First-principles data

With PET-MAD-S 1.6 (machine-learned potential), we obtain for Se₂Si in I4̄2d a volume per atom of 26.2 Å3/atom. Measurements on Se2Si (Ibam) find a volume of 28.25 Å³/atom (diffraction).
Calculations on Ca2La2Ru in P4/mmm with mBEEF yield a volume per atom of 35.7 Å3/atom.